Calculated properties

CdAg2SiSe3S (Cm, no. 8), substitutional indium on the cadmium site (In_Cd)
functional: DD-RSH-CAM
(+/-) level relative to the valence band maximum: 1.62 eV
(+/-) level's depth below the conduction band minimum: 0.30 eV

AlGaSrS4 (P4/nbm, no. 125), substitutional fluorine on the sulfur site (F_S), at the allowed chemical potentials that minimize its formation energy
functional: r2SCAN with HSE06 band edges
defect formation energy of the +1 charge state for E_F at the valence band edge: -1.08 eV
defect formation energy of the 0 charge state for E_F at the valence band edge: 1.72 eV
defect formation energy of the -1 charge state for E_F at the valence band edge: 4.61 eV

AuAlSe2 (Ibam), Se on Al's site, in the growth that favours it most
functional: r2SCAN+rVV10 with HSE06 band edges
remark: further charges may be stable
defect formation energy at mid-gap: 1.40 eV

HgBaSe2 (Pmc21, no. 26), substitutional lanthanum on the barium site (La_Ba), site 2a: 0 0.1 0
functional: DD-RSH-CAM
remark: further charges may be stable
(+/0) level relative to the valence band maximum: 1.88 eV
donor ionization energy (+/0): 0.02 eV

zirconium silicon sulfide (P4/nmm, no. 129)
functional: r2SCAN meta-GGA
average volume per atom: 17.1 A^3/atom
experiment: volume 16.86 Å³/atom (diffraction)

KNH2 (P21/m), (111) surface, ending in H over N, from the bulk band edges
functional: HSE06 hybrid DFT
E_vac − E_VBM: 3.86 eV

CuYSe2 (P2/m, no. 10), substitutional bromine on the selenium site (Br_Se), Wyck. pos. 2m, x/a = 0.25, y/b = 0, z/c = 0.67
functional: r2SCAN with HSE06 band edges
remark: further charges may be stable
(+/0) level relative to the valence band maximum: 1.58 eV
donor ionization energy (+/0): 0.02 eV

B1 magnesium oxide, aluminum-vacancy pair (Al_Mg–V_O)
functional: HSE06 hybrid DFT
(3+/2+) level relative to the valence band maximum: 2.26 eV
(3+/2+) level's depth below the conduction band minimum: 4.28 eV
(2+/+) level relative to the valence band maximum: 3.29 eV
(2+/+) level's depth below the conduction band minimum: 3.25 eV

Y0.667In5.333WO12 (R-3, no. 148), randomly substituted solid solution
functional: r2SCAN meta-GGA
enthalpy of formation: -2.12 eV per atom

Ti3NiS6 (R-3, no. 148), neutral vacancy on the sulfur sublattice (V_S), in the sulfur-rich limit
functional: r2SCAN meta-GGA
formation energy before relaxation: 3.51 eV

CaMgSi2O6 (C2/c), (010) surface, ending in Mg over 2 O, from the bulk band edges
functional: HSE06 hybrid DFT
electron affinity χ: 2.15 eV

(130) HfMnSb2O8 surface (Cmmm, no. 65), terminated by half a layer of Sb, with 2 O beneath
functional: r2SCAN+U
sphere-integrated magnetic moment of the topmost manganese atoms: 3.30 μ_B